Simulation summary

GaMnV [I4mm], -1.5% uniaxial deformation along [001] by DFT-r2SCAN => volume per atom 12.4 Å³ per atom
VRb2Cl3F [Immm] by DFT-r2SCAN (remark: not the ground state) => volume per atom 25.2 Å³ per atom
IrTaSi [F-43m], -1.5% biaxial strain parallel to (001) by PET-MAD-S 1.6 (machine-learned potential) => volume per atom 17.2 Å³ per atom [experimental value: unstrained IrTaSi (Pnma): volume 14.64 Å³/atom (diffraction)]
Zr2MnZn3 [R-3m] by DFT-PBEsol => volume per atom 15.8 Å³ per atom
Mg5S4Te [R3m] by r2SCAN+D3(BJ)-ATM => volume per atom 24.3 Å³ per atom
GaLaSe2 [P2_1], +2% biaxial strain parallel to (001) by DFT (LDA) => volume per atom 24.0 Å³ per atom
CuAuCo2 [P4/mmm] by DFT-HSE06 => volume per atom 13.7 Å³ per atom
TaSnVS6 [P3m1] by optPBE-vdW => volume per atom 21.0 Å³ per atom